Calculated properties

Task: estimate the LDA result for cubic Sr3AsBr3 [Pm-3m].
Answer: cell volume per atom 32.2 Å³/atom

Task: estimate the PBEsol+SOC result for Mg3CdSe4 [P-4m2].
Answer: cell volume per atom 26.6 Å³/atom

Task: estimate the r2SCAN result for AlInWO6 [P312] (-2% biaxial strain in the (10-10) plane).
Answer: cell volume per atom 10.3 Å³/atom

Task: estimate the r2SCAN+rVV10 result for Ga7P2As4Sb [R3m].
Answer: cell volume per atom 22.6 Å³/atom

Task: estimate the r2SCAN result for monoclinic SnIn2GeS4 [P2/m].
Answer: cell volume per atom 22.2 Å³/atom

Experimentally, unstrained Cu3AsS4 (Pmn21) has a volume of 18.46 Å³/atom (diffraction).
Q: What does HSE06 give for cubic Cu3AsS4 [P-43m] (+1% equibiaxial strain in (111))?
A: The cell volume per atom is 18.7 Å³/atom.

In experiments on Sr2GeSe4 (Ama2), the volume is 28.70 Å³/atom (diffraction).
Task: estimate the PBEsol result for Sr2GeSe4 [Ama2].
Answer: cell volume per atom 28.2 Å³/atom

Q: What does PET-OMat-S (machine-learned potential) give for triclinic Mn2Ti8ZrHf [P-1]?
A: The cell volume per atom is 16.8 Å³/atom.

Q: What does optB88-vdW give for tetragonal Nb2ScSi2 [P4/mbm]?
A: The cell volume per atom is 16.6 Å³/atom.

Task: estimate the SevenNet-0 (machine-learned potential) result for tetragonal RuSc4Mg3 [P4/mmm] (remark: doubtful: it relaxed to a cell whose proportions differ from the given one's by over 8%).
Answer: cell volume per atom 21.6 Å³/atom

Task: estimate the r2SCAN result for orthorhombic CuIr2Mg3 [Cmmm].
Answer: cell volume per atom 14.8 Å³/atom

Q: What does PET-OMat-S (machine-learned potential) give for trigonal ZrMg2N2 [P-3m1] (uniaxially strained by -3% along [0001])?
A: The cell volume per atom is 13.5 Å³/atom.

Task: estimate the SCAN+rVV10 result for tetragonal GaIr2Mg [P4/mmm] (-0.75% equibiaxial strain in (100)).
Answer: cell volume per atom 13.4 Å³/atom

Task: estimate the SG4 result for tetragonal Ag2Au4Y [I4/mmm].
Answer: cell volume per atom 18.7 Å³/atom

Task: estimate the r2SCAN result for tetragonal thorium nitride bromide [P4/nmm].
Answer: cell volume per atom 22.5 Å³/atom

Q: What does HSE06 give for Mn3Pt [Pm-3m] (remark: doubtful)?
A: The cell volume per atom is 16.2 Å³/atom.